Simulation summary

[HSE06+D3(BJ)] TiWS3Se (P3m1): bulk modulus B0 = 66 GPa
[vdW-DF2] wolframite-type NbGaO4: bulk modulus B0 = 175 GPa
[GGA-PBEsol] CaMgLaAg (P4mm): bulk modulus B0 = 38 GPa
[r2SCAN meta-GGA] InAu3 (Pm-3m, no. 221): bulk modulus B0 = 129 GPa
[HISS] Cu2TiCaGe (I-4m2, no. 119): bulk modulus B0 = 85 GPa
[MACE-MPA-0 (machine-learned potential)] Al2InCo3 (P4/mmm, no. 123): bulk modulus B0 = 159 GPa
[AFQMC] rock-salt SrO: bulk modulus B0 = 99 GPa; vs experiment: bulk modulus 88 GPa (rocksalt, adiabatic)
[SevenNet-0 (machine-learned potential)] ZnIrCo2 (P4/mmm, no. 123): bulk modulus B0 = 163 GPa
[SevenNet-0 (machine-learned potential)] PdNa2O3 (C2/m, no. 12): bulk modulus B0 = 87 GPa
[GGA-PBEsol] Ir3Ti2La (P4/mmm, no. 123): bulk modulus B0 = 180 GPa
[PET-MAD-S 1.6 (machine-learned potential)] Au2KCs3P2 (Pm, no. 6): bulk modulus B0 = 20 GPa
[PET-OMat-S (machine-learned potential)] Al8Sc3Ba (P3m1, no. 156): bulk modulus B0 = 65 GPa
[GGA-PBEsol] Hf4TiTaSi4 (P4/m, no. 83): bulk modulus B0 = 164 GPa
[GGA-PBEsol] Al3GaGd (I4mm, no. 107): bulk modulus B0 = 77 GPa
[SevenNet-0+D3(BJ) (machine-learned potential)] VScO4 (Cmcm, no. 63): bulk modulus B0 = 82 GPa; vs experiment: VScO4 (zircon, I41/amd): bulk modulus 178 GPa (300 K, high-pressure powder XRD)
[MACE-MPA-0 (machine-learned potential)] lithium niobate-type TiMgO3: bulk modulus B0 = 155 GPa; vs experiment: TiMgO3 (R-3): bulk modulus 161 GPa (single crystal, high-pressure single-crystal X-ray diffraction)
[GGA-PBEsol] GaRhLa2 (Amm2, no. 38): bulk modulus B0 = 69 GPa
[GGA-PBEsol] Ta3Te4 (P63/m): bulk modulus B0 = 72 GPa
[HSE06+D3(BJ)] Au4H4SeS3 (Cm, no. 8): bulk modulus B0 = 25 GPa
[GGA-PBEsol] Cd2Mg2Te3S (Pm, no. 6): bulk modulus B0 = 21 GPa
[BEEF-vdW] ScAu2Ga (Fm-3m): bulk modulus B0 = 92 GPa
[DFT-LDA] HgZn3SeTe3 (Amm2): bulk modulus B0 = 54 GPa
[HSE06 hybrid DFT] NiTaSi (F-43m, no. 216): bulk modulus B0 = 205 GPa
[GGA-PBEsol] ScSb2 (I4/mcm, no. 140): bulk modulus B0 = 72 GPa
[GGA-PBEsol] Al4Co3Pt (P4/mmm, no. 123): bulk modulus B0 = 197 GPa
[HSE06 hybrid DFT] AuPdLaCa (F-43m, no. 216): bulk modulus B0 = 63 GPa
[GGA-PBEsol] Ru4NbMoTi2 (P4/mmm, no. 123): bulk modulus B0 = 252 GPa
[PET-OMat-S (machine-learned potential)] Pt2Ag5 (C2/m): bulk modulus B0 = 121 GPa
[PET-OMat-S (machine-learned potential)] Li2ZnSi (F-43m): bulk modulus B0 = 57 GPa
[PET-OMAD-S+D3(BJ) (machine-learned potential)] SrB2Se4 (Cccm): bulk modulus B0 = 42 GPa
[GGA-PBEsol] AgZnAsO4 (Cmcm, no. 63): bulk modulus B0 = 109 GPa
[PET-OMAD-S (machine-learned potential)] GaInSc3N5 (R3m, no. 160): bulk modulus B0 = 196 GPa